Calculated properties

compound & symmetry & system & method & remark & result & observed \\
\hline
cubic Li$_{3}$Bi & Fm-3m & uniaxial [111] strain of -1.5% & r2SCAN & - & frequency of the lowest Γ-point optical mode (negative values denote imaginary frequencies) 156.3 cm^-1 & - \\
hexagonal LaGa$_{2}$ & P6/mmm & - & PBE & - & cell volume per atom 24.2 Å^3/atom & volume 23.79 Å³/atom (diffraction) \\
L12 Ni$_{3}$Fe & - & - & PBE & - & ΔH$_{f}$ -0.09 eV per atom & - \\
alpha-MoO$_{3}$ & - & - & LDA & - & computed lowest direct bandgap 2.568 eV & MoO3 (orthorhombic alpha-MoO3, Pnma): smallest direct gap 3.2 eV (nanostructure, diffuse reflectance spectroscopy) \\
rock-salt NbC & - & - & r2SCAN & - & cell volume per atom 11.4 Å^3/atom & volume 11.16 Å³/atom (diffraction) \\
trigonal Co$_{6}$Ir & P-3m1 & - & LDA & - & computed band gap 0.00 eV & - \\
orthorhombic Ta$_{2}$NbGe$_{6}$ & C222 & +3% (010) biaxial strain & PBEsol & - & longest Ta bond length in the first coordination shell 2.926 Å; relative change in the (010) interplanar spacing -1.318 % & - \\
hexagonal NaLiS$_{2}$ & P6$_{3}$/mmc & uniaxial [1-100] strain of +0.8% & PBEsol & - & electron effective mass 0.37 m0 & - \\
rhombohedral RuNi$_{2}$AgAl$_{4}$ & R-3m & +1.2% (0001) biaxial strain & PBE & - & relative change in the (0001) interplanar spacing -0.912 % & - \\
orthorhombic HfZrSn$_{2}$O$_{8}$ & Cmm2 & - & LDA & doubtful: it includes the strain energy of another functional's geometry & ΔH$_{f}$ -2.91 eV per atom & - \\
stishovite (SiO$_{2}$) & - & ε = -3.6% along [110], all other strain components zero & HSE06@PBE & - & computed lowest direct bandgap 7.975 eV & unstrained SiO2 (P42/mnm): optical gap 8.75 eV (single crystal, 290 K, optical absorption threshold) \\
PtAu & P4/mmm & +1% biaxial strain in the (110) plane & PBE & - & cell volume per atom 16.8 Å^3/atom & - \\
monoclinic MnPtGeSi & P2$_{1}$ & - & PBE & - & ΔH$_{f}$ -0.26 eV per atom & - \\
orthorhombic Ta$_{2}$O$_{5}$ & Pmmn & +1.5% (001) biaxial strain & PBEsol & - & cell volume per atom 14.2 Å^3/atom & unstrained Ta2O5 (Pmmm): volume 12.73 Å³/atom (diffraction) \\
HfSi5N8 & F-43m & - & PBEsol & - & cell volume per atom 9.1 Å^3/atom & - \\
tetragonal Na$_{2}$Ni$_{2}$CS & P4mm & - & PBEsol & - & theoretical density 3.360 g/cm³; ⟨d$_{NN}$⟩ 2.288 Å; lattice parameter along the a axis 3.553 Å; unit-cell parameter c 8.120 Å; average distance from the Ni site to its 2 nearest neighbors 1.894 Å & - \\
HfZrS4 & - & sheet, +6% biaxial strain in its plane & PBE & - & computed band gap 1.62 eV & - \\
WMoS2Se2 & Pm & +3% biaxial strain in the (001) plane & GFN1-xTB (tight binding) & doubtful: it relaxed to a cell whose proportions differ from the given one's by over 8% & strain energy 18.70 meV atom⁻¹; direction-averaged in-plane stress σ$_{ip}$ (positive for tension) 5.212 GPa & - \\
Cs2NaInCl6 & Fm-3m & +0.8% biaxial strain in the (001) plane & GLLB-SC & doubtful & hole effective mass (harmonic mean over directions) 1.965 m0 & - \\
hexagonal Ga$_{2}$TeSe & P-6m2 & uniaxial [1-100] strain of -2% & LDA & doubtful: the gap is so narrow that the bands may be crossed or inverted & computed band gap 0.10 eV & GaTe0.5Se0.5 (alloy, monoclinic, C2/m): band gap 1.8 eV (nanostructure, photoluminescence) \\
orthorhombic Sr$_{3}$ZrSn$_{2}$O$_{9}$ & Cmmm & -2% (010) biaxial strain & SCAN & - & hole effective mass (harmonic mean over directions) 1.195 m0 & - \\
Cr2MoN3 & Immm & - & PBE & - & net magnetic moment μ 0.75 μ_B/atom & - \\
TlF & - & isolated sheet & LDA & - & IP 6.07 eV & - \\
Pb7S5Te2 & C2/m & - & PBEsol & - & lattice parameter along the a axis 14.21 Å; unit-cell parameter b 4.288 Å; unit-cell parameter c 12.83 Å; theoretical density 7.969 g/cm³; ⟨d$_{NN}$⟩ 2.966 Å; interaxial angle β in the conventional cell 95.93 degrees & - \\
MgZn2O3 & P3m1 & at 6 GPa & PBE & - & cell volume per atom 11.8 Å^3/atom & - \\
TaWMoAs3 & Amm2 & on the lattice of TaWMoP3 & r2SCAN & - & electronic density of states near the Fermi level (within about 0.2 eV) 0.417 states/eV per atom & - \\
low-cristobalite AlPO4 & C2221 & - & SevenNet-0 (machine-learned potential) & - & ΔH$_{f}$ -2.70 eV per atom & AlPO4 (hexagonal, P3121): formation enthalpy -1734 kJ/mol (298.15 K) \\
tetragonal Co$_{3}$Cu & P4/mmm & - & PET-OMat-S (machine-learned potential) & - & frequency of the lowest Γ-point optical mode (negative values denote imaginary frequencies) 140.1 cm^-1 & - \\
monoclinic Zr$_{2}$TiPdSi$_{4}$ & Pm & -2.4% (001) biaxial strain & PBE & - & electronic density of states near the Fermi level (within about 0.2 eV) 0.540 states/eV per atom; strain energy 11.45 meV atom⁻¹; direction-averaged in-plane stress σ$_{ip}$ (positive for tension) -4.666 GPa & - \\
CoCu & Pmm2 & - & LAK & - & electronic density of states near the Fermi level (within about 0.2 eV) 0.647 states/eV per atom; spin polarization around the Fermi energy -58.02 %; maximum local spin moment 2.002 μB & - \\
hexagonal diamond Si & - & +4.5% (0001) biaxial strain & MACE-MPA-0 (machine-learned potential) & - & strain energy 49.33 meV atom⁻¹; direction-averaged in-plane stress σ$_{ip}$ (positive for tension) 7.917 GPa & - \\
trigonal Mg$_{2}$ZnO$_{3}$ & P-3m1 & +1.5% biaxial strain parallel to (0001), zero out-of-plane strain & GW (G₀W₀@PBE) & - & computed lowest direct bandgap 4.891 eV & - \\